DFT results

La2Co3 (space group Cmce), transition: Néel by r2SCAN linear response, Monte Carlo => Néel point calculated by the linear-response method 949 K; vs experiment: Néel temperature 315 K
GdNbO₄ (space group C2/c, monoclinic) by r2SCAN linear response, Monte Carlo => Néel point calculated by the linear-response method 2.0 K; vs experiment: Néel temperature 1.67 K